Simulation summary

Zr2V2WMo in C2/m, no. 12
functional: PBE
density of states within about 0.2 eV of the Fermi energy: 1.152 states/eV per atom
modulus of rigidity (Hill average): 49.13 GPa
Young's modulus (Voigt–Reuss–Hill average): 134.7 GPa

Cd2SeS in P-4m2, no. 115, +1% axial strain in the [100] direction
functional: CHGNet 0.3.0+D3(BJ) (machine-learned potential)
lowest ω_opt(Γ) (< 0 if imaginary): 36.29 cm^-1

GaSb (gallium(III) antimonide) in P4/mmm, no. 123
functional: PBEsol
density of states within about 0.2 eV of the Fermi energy: 0.459 states/eV per atom
average electron speed at the Fermi level: 10.98 10⁵ m/s

Pb4SSeTe2 in Pmm2, +0.8% biaxial strain in the (010) plane
functional: GFN1-xTB (tight binding)
strain-induced change in total energy: 2.481 meV/atom
⟨σ_∥⟩ (tension positive): 1.761 GPa

Zr2NbCN2 in Cm, no. 8, Cm chemical order, 67% hetero-pairs
functional: PBE
remark: doubtful: it includes the strain energy of another functional's geometry
relative energy vs. Pm ordering: 0.129 meV/atom

Mg2CdAsCl3 in P4/mmm, no. 123
functional: PBE
bulk elastic modulus: 49 GPa

CdSnO3 (cadmium metastannate) in R32, no. 155, +3% isotropic strain within the (0001) plane
functional: PBEsol
remark: doubtful
direction-averaged hole mass m_h (harmonic mean): 2.071 m_e
strain-induced change in total energy: 20.40 meV/atom

Ag2TeO3 in C2/m, -2% uniaxial strain along [100]
functional: HSE06@PBE
calculated energy gap: 2.50 eV

Hf3ZrO8 in P-4m2, no. 115, -0.8% isotropic strain within the (100) plane
functional: AM05
conduction-band effective mass: 0.88 m_e

hcp Ni in P63/mmc
functional: WC+SOC
net magnetic moment μ: 0.64 μB/atom
experiment: Ni (fcc, Fm-3m): saturation moment per atom 0.6 μB

K2SrH2Br2 in P4/mmm, at 8 GPa
functional: LDA
calculated direct gap E_g,dir: 2.278 eV

WMoTe4, ultrathin sheet
functional: HSE06
calculated direct gap E_g,dir: 1.516 eV

NaGe (sodium monogermanide) in I4_1/acd, no. 142
functional: PBE
density: 2.390 g/cm^3
average nearest-neighbor distance: 2.678 Å
lattice parameter a: 8.640 Å
c-axis lattice parameter: 14.24 Å
mean radius of the first coordination shell around the germanium site: 2.254 Å
experiment: NaGe (monoclinic, P21/c): density 3.09 g/cm³

Ga4PAsSb2 in I-4, no. 82
functional: MACE-MPA-0 (machine-learned potential)
remark: without LO-TO splitting
maximum zone-center phonon frequency (no LO-TO splitting): 333 cm^-1

WMoSe4 in P3m1, no. 156
functional: GFN1-xTB (tight binding)
mean atomic volume: 18.6 Å^3/atom

alpha-Si3N4 in P31c, +4.5% shear strain between [1-100] and [0001]
functional: GFN1-xTB (tight binding)
remark: doubtful
direction-averaged hole mass m_h (harmonic mean): 2.401 m_e

CsIF2 in R-3m
functional: PBEsol
lattice parameter a: 5.987 Å
c-axis lattice parameter: 10.18 Å
density: 4.693 g/cm^3
average nearest-neighbor distance: 2.325 Å

HgZnS2 in P3m1, on the lattice of HgZnSe2
functional: SevenNet-l3i5 (machine-learned potential)
lowest ω_opt(Γ) (< 0 if imaginary): 45.87 cm^-1

Mo7Ir3 in P3m1, no. 156
functional: MACE-MPA-0 (machine-learned potential)
remark: without LO-TO splitting
maximum zone-center phonon frequency (no LO-TO splitting): 186 cm^-1

CdZnO2 in P3m1, -1.2% biaxial strain in the (0001) plane
functional: PBE
mean atomic volume: 14.5 Å^3/atom

CsCl-type CuPd, -2% isotropic strain within the (001) plane
functional: MEAM (force field)
lowest ω_opt(Γ) (< 0 if imaginary): 170.7 cm^-1

Si2GeO6 in C2, no. 5
functional: vdW-DF2
remark: doubtful
direction-averaged hole mass m_h (harmonic mean): 3.323 m_e

GaBN2 in P-4m2, no. 115
functional: PET-OMAD-S (machine-learned potential)
bulk elastic modulus: 257 GPa

PbSi3C4 in P-43m
functional: r2SCAN
direction-averaged hole mass m_h (harmonic mean): 0.605 m_e

InVSe4 in Cmmm, no. 65, pressure: 5 GPa
functional: revPBE
net magnetic moment μ: 0.10 μB/atom

In2AlGaN4 in P3m1, no. 156
functional: PBEsol
mean atomic volume: 13.1 Å^3/atom

NbSSe in P6_3mc, no. 186
functional: PBE+D3(BJ)
mean atomic volume: 20.0 Å^3/atom

TiNbO4 in Cmmm, no. 65, +3% [001] uniaxial strain, lateral dimensions fixed
functional: PBE
density of states within about 0.2 eV of the Fermi energy: 0.675 states/eV per atom
strain-induced change in total energy: 10.80 meV/atom
uniaxial stress σ (positive in tension): 10.34 GPa

CdZnS2 in P6_3mc, no. 186, P3m1 chemical order, 50% hetero-pairs
functional: PBEsol
remark: doubtful: it includes the strain energy of another functional's geometry
ΔE relative to the P3m1 ordered structure (25% unlike pairs): -0.347 meV/atom

Ni3AgIn2 in I4mm
functional: SevenNet-0 (machine-learned potential)
modulus of rigidity (Hill average): 20.12 GPa
Young's modulus (Voigt–Reuss–Hill average): 56.88 GPa
second-order elastic constant C11: 139.4 GPa
second-order elastic constant C12: 81.69 GPa
second-order elastic constant C13: 99.83 GPa
second-order elastic constant C33: 145.6 GPa

YGa3N4 in P3m1
functional: PBEsol
density: 5.717 g/cm^3
average nearest-neighbor distance: 1.979 Å
lattice parameter a: 3.308 Å
c-axis lattice parameter: 10.86 Å
average distance from the Y site to its 4 nearest neighbors: 2.172 Å

SnF4 (stannic fluoride) in P2/c, no. 13
functional: PBE+D3(BJ)
mean atomic volume: 14.9 Å^3/atom
experiment: SnF4 (I4/mmm): volume 13.01 Å³/atom (diffraction)